How well do first-principles methods describe C36 TiCr2 (P63/mmc)?

Volume. Calculations give 13.24 Å³/atom with r²SCAN. Measurements give 14.05 Å³/atom (diffraction).